{"formula": "BeZnTe2", "sg": "P3m1", "case": "-2.25% biaxial strain in the (0001) plane, other dimensions held", "xc": "hybrid DFT (HSE06)", "calculated lowest direct band-gap energy E_dir [eV]": 2.862}
{"formula": "Al2PAs", "sg": "P3m1", "case": "-1.5% uniaxial strain along [0001]", "xc": "EV93", "calculated lowest direct band-gap energy E_dir [eV]": 2.204}
{"formula": "Ti5NbC3", "sg": "P31m", "xc": "SG4", "density of states within about 0.2 eV of the Fermi energy [states/eV per atom]": 0.870}
{"formula": "WCo₃Al₂", "sg": "No. 123", "case": "ε_biax = +1.5% in the (001) plane", "xc": "DFT (r2SCAN)", "cell volume per atom [Å^3/atom]": 11.9}
{"formula": "zinc-blende CuBr", "xc": "DFT (r2SCAN)", "remark": "without LO-TO splitting", "maximum zone-center phonon frequency (no LO-TO splitting) [cm⁻¹]": 132, "measured": "highest zone-centre phonon 135 cm⁻¹ (77 K, inelastic neutron scattering)"}
{"formula": "HfAu₃", "sg": "No. 139", "xc": "DFT (r2SCAN)", "ρ0λ within the basal plane [10⁻¹⁶ Ω m²]": 10.14, "out-of-plane (c-axis) ρλ product [10⁻¹⁶ Ω m²]": 16.25}
{"formula": "Sn₃N₄", "sg": "No. 166", "xc": "DFT (r2SCAN)", "calculated band gap [eV]": 0.36, "measured": "Sn3N4 (Fd-3m): band gap 1.6 eV (powder, soft X-ray absorption and emission spectroscopy)"}
{"formula": "Ti₂AlN", "sg": "No. 194", "case": "shear strain of +1.12% between the [0001] and [11-20] directions", "xc": "DFT (r2SCAN)", "density of states within about 0.2 eV of the Fermi energy [states/eV per atom]": 0.445, "strain energy per atom [meV/atom]": 0.712, "shear component of the stress tensor [GPa]": 1.565}